{"compound": "Zr2MnIr2CuAl2", "space_group": "P-4m2", "method": "DFT-r2SCAN", "lattice constant a [Å]": 4.398, "lattice constant c [Å]": 6.292}
{"compound": "Sr2ScO3Cl", "space_group": "P4/nmm", "system": "neutral interstitial copper, 28-atom cell, from the pure elements", "method": "DFT-PBEsol", "formation energy [eV]": 4.0}
{"compound": "high-pressure hexagonal Li2CO3", "observed": "Li2CO3 (C2/c): optical gap = 7.5 eV (roughly, between 7.1 and 7.6 eV by the onset's assumed shape, at 295 K, by reflection electron energy loss spectroscopy)", "method": "r2SCAN+D3(BJ)", "calculated widest gap near the Fermi level [eV]": 4.428, "calculated gap between filled and empty levels [eV]": 4.428}
{"compound": "Ca2N2I", "space_group": "C2/c", "system": "(0 1 0) face, 8.1 Å film", "method": "DFT-r2SCAN", "electron affinity [eV]": 2.4}
{"compound": "Sc3Ni7B2", "space_group": "C2/m", "method": "DFT-r2SCAN", "density of states within about 0.4 eV of the Fermi level [states/eV per atom]": 0.544}
{"compound": "Cu3AsS4", "space_group": "P-43m", "system": "indium substituting for copper, 1 in 12", "method": "DFT-PBEsol", "density of states within about 0.4 eV of the Fermi level [states/eV per atom]": 0.358}
{"compound": "Pt7AlGe2", "space_group": "I4/mmm", "system": "(1 0 0) face, 7.9 Å film", "method": "DFT (LDA)", "density of states within about 0.2 eV of the Fermi level [states/eV per atom]": 0.569}
{"compound": "CrB-type ScGa", "system": "(1 0 0) face, 7.9 Å film", "method": "DFT-HSE06", "remark": "doubtful: it includes the strain energy of another functional's geometry", "surface energy [J/m2]": 1.6}
{"compound": "Ca3ZnAl3Sn2", "space_group": "P-62m", "method": "DFT-PBEsol", "bulk modulus [GPa]": 55}
{"compound": "Fe2Co", "space_group": "P-6m2", "system": "(11-20) surface, 6.1 Å film", "method": "HSEsol", "calculated band gap [eV]": 0.0}
{"compound": "Li2CrF6", "space_group": "P4_2/mnm", "system": "palladium substituting for lithium, 1 in 8", "method": "DFT-PBEsol", "remark": "doubtful", "calculated widest gap near the Fermi level [eV]": 0.922}
{"compound": "Mg7In2Ga2", "space_group": "C2/m", "system": "(100) surface, 3.4 Å film", "method": "DFT-PBEsol", "density of states within about 0.2 eV of the Fermi level [states/eV per atom]": 0.653}
{"compound": "NpAl4", "space_group": "Imma", "system": "(1 0 0) face, 4.4 Å film", "method": "PBEsol+SOC", "remark": "not the ground state; doubtful", "magnetic moment [μB/atom]": 0.8}
{"compound": "Cs2TlVF6", "system": "slab model of the (110) surface, about 13 Å thick", "method": "DFT-r2SCAN", "largest spin moment on one atom [μB]": 1.635}
{"compound": "Ru2Pt2NiAl5", "space_group": "P4/mmm", "method": "DFT-r2SCAN", "lattice constant a [Å]": 3.039, "lattice constant c [Å]": 14.48, "density [g/cm³]": 9.757, "mean distance to the nearest neighbour [Å]": 2.545, "shortest distance between two atoms [Å]": 2.517}
{"compound": "HfZr3Pd4Ge4", "space_group": "Pm", "method": "PET-OMat-S+D3(BJ) (machine-learned potential)", "shear modulus (Hill average) [GPa]": 78.37, "Young's modulus (Hill average) [GPa]": 202.1, "highest zone-centre vibration of the computed cell [cm⁻¹]": 259.0, "energy of mixing from ZrPdGe and HfPdGe in the Pnma structure [meV/atom]": -0.447, "Poisson's ratio (Hill average)": 0.289, "longitudinal speed of sound in a polycrystal [km/s]": 5.229}
{"compound": "Mg4AlSn", "space_group": "P4/mmm", "system": "(1 0 1) face, 7.7 Å film", "method": "DFT-HSE06", "density of states within about 0.2 eV of the Fermi level [states/eV per atom]": 0.173}
{"compound": "CaAlB3O7", "space_group": "Cmme", "system": "neutral calcium-site vacancy, 48-atom cell, from the pure elements", "method": "BEEF-vdW", "remark": "doubtful: it includes the strain energy of another functional's geometry", "formation energy [eV]": 10.3}
{"compound": "GaAl3N2P2", "space_group": "Cm", "system": "(0 1 0) face, 6.9 Å film", "method": "DFT-HSE06", "calculated smallest direct gap [eV]": 2.394}
{"compound": "Mn3Fe3PtNi", "space_group": "P4mm", "system": "neutral iron-on-nickel antisite, 32-atom cell, from the pure elements", "method": "DFT-PBEsol", "remark": "doubtful", "formation energy [eV]": 0.1}
{"compound": "NaLiPo2Se2S2", "space_group": "F222", "method": "DFT-PBEsol", "volume [Å³/atom]": 24}
{"compound": "Li2ZnSi", "space_group": "F-43m", "system": "(110) surface, 4.2 Å film", "method": "SevenNet-l3i5 (machine-learned potential)", "surface energy [J/m2]": 0.5}
{"compound": "Hf2IrSi2", "space_group": "Immm", "system": "(1 0 0) face, 3.8 Å film", "method": "TM", "work function [eV]": 4.4}
{"compound": "RhIn2", "space_group": "P-62m", "system": "(10-10) surface, 6.4 Å film", "method": "DFT-r2SCAN", "mean distance to the nearest neighbour [Å]": 2.703, "distance between the film's outermost nuclei [Å]": 5.112, "shortest distance between two atoms [Å]": 2.684}